HSE06 gives ScBiO4 (Cmmm) (+1% biaxial strain in the (010) plane) (remark: doubtful: two programs disagree under PBEsol) an extinction coefficient at 589 nm of 0.012, a refractive index at 193 nm of 2.173 and an extinction coefficient at 193 nm of 0.462.
In the lab, unstrained Ti2O3 (R-3c) shows a volume of 10.44 Å³/atom (diffraction). GFN1-xTB (tight binding) gives corundum-type Ti2O3 (-1.5% uniaxial deformation along [1-100]) a volume of 9.4 Å³ per atom.
SevenNet-0 (machine-learned potential) gives LuGaB2O6 (R-3) ((0001)-plane biaxial strain: +3%) a volume of 10.4 Å³ per atom.
TPSSh predicts that C8H8Br4 (P2_1/c) ((001)-plane biaxial strain: +1.5%) has a theoretical smallest direct gap of 4.363 eV.